First-principles data

* GaSi3C3N [R3m]: G0W0 with spin-orbit coupling calculated bandgap 2.93 eV
* Sr4Ta2O9 [No. 165]: r2SCAN meta-GGA calculated bandgap 4.71 eV; vs measured: Sr4Ta2O9 (cubic): band gap = 4.81 eV (powder)
* Ba2AgInTe3 [No. 64]: HSE06 hybrid DFT calculated bandgap 0.69 eV
* alpha-germanium(II) selenide [No. 62]: HSE06 hybrid DFT calculated bandgap 0.37 eV; vs measured: band gap = 1.0 eV (single crystal, optical absorption)
* PbCu16Be7Ge8Te32 [No. 81]: HSEsol calculated bandgap 0.35 eV
* NaOH·H2O [No. 14]: HSE06 hybrid DFT calculated bandgap 6.25 eV
* LiCaMgSiN3 [C2/m]: HSE06 hybrid DFT calculated bandgap 4.20 eV; vs measured: LiCaMgSiN3 (C2/m): band gap = 4.6 eV (powder, doped, UV/vis reflectance edge)
* NiGeS [No. 29]: r2SCAN meta-GGA calculated bandgap 0.19 eV
* Zn23Be8SnTe32 [P-42m]: HSEsol calculated bandgap 1.44 eV
* Cu4MgBeSi2Te8 [P-4]: HSE06 hybrid DFT calculated bandgap 1.37 eV
* Al7Ge2P7 [No. 160]: HSE06 hybrid DFT calculated bandgap 0.87 eV
* Pd3Pb3Bi4 [No. 63]: r2SCAN+rVV10 calculated bandgap 0.00 eV